DFT results

DFT (r2SCAN) gives Ba4Ge3S9Cl2 (#173) an average volume per atom of 28.9 Å³ per atom. Experiment gives Ba4Ge3S9Cl2 (P63) a volume of 27.96 Å³/atom (293 K, diffraction).
DFT-PBEsol gives osmium diantimonide (OsSb2) (#58) an average volume per atom of 21.3 Å³ per atom. Measurements on it find a volume of 20.95 Å³/atom (diffraction).
optB86b-vdW predicts that manganese dibromide (MnBr2) (#164) (remark: in its own antiferromagnetic order) has a magnetization M of 0.00 μB per atom.
PBE0 gives elemental silicon-I a lattice constant a of 5.439 Å. In experiments on it, a = 5.43 Å (diamond, 300 K).
optB88-vdW predicts that Ba2GdInTe5 (#36) (remark: in its own antiferromagnetic order) has a magnetization M of 0.00 μB per atom.
B3LYP gives BaSrTi2O6 (Fm-3m) (on the r2SCAN structure) a calculated band-gap energy of 3.59 eV. As measured, Ba0.5Sr0.5TiO3 (alloy, Pm-3m) has an optical gap of 3.96 eV (film).
r2SCAN+D3 gives KV4O10 (#63) (remark: the same as without the splitting, since it is a metal in r²SCAN+D3) a highest Γ-point phonon frequency including LO-TO splitting of 1083 cm-1.
hybrid DFT (HSE06) gives euclase (BeAlSiO4(OH)) an ε(0) of 6.5. In the lab, it shows a static permittivity of 6.64 (a mean over directions, by parallel-plate capacitance, on a single crystal).
PET-OMATPES (a learned potential that was trained on r2SCAN), at its own relaxed structure and not DFT's predicts that Be2SiO4 (R-3) has an E_f of -3.01 eV atom⁻¹. Experiment gives Be2SiO4 (R-3) a formation enthalpy of -3.176 eV/atom (trigonal).
BEEF-vdW gives trirutile-type nickel tantalate an average volume per atom of 11.7 Å³ per atom. As measured, NiTa2O6 (P42/mnm) has a volume of 11.33 Å³/atom (diffraction).
PBE+D3 gives garnet-type Co3Al2Si3O12 (remark: D3 may have made this false) a K0 of 174 GPa.
RPA gives witherite (BaCO3) (Pnma) (on the r2SCAN structure) an E_f of -2.45 eV atom⁻¹. Measurements on it find a formation enthalpy of -1216 kJ/mol (298 K).
B3LYP predicts that double perovskite barium nickel tungstate has an average volume per atom of 13.6 Å³ per atom. In the lab, Ba2NiWO6 (Fm-3m) shows a volume of 13.11 Å³/atom (diffraction).
DFT (r2SCAN) gives Heusler Pd2ZrAl (#225) an average volume per atom of 16.6 Å³ per atom.
PBE+D3 predicts that Mg2Si (Fm-3m) has a high-frequency relative permittivity of 14.9. Measurements on it find an electronic permittivity of 13.3 (300 K, quoted from Madelung's handbook).
vdW-DF-cx predicts that chalcopyrite ZnGeAs2 (I-42d) has a K0 of 66 GPa.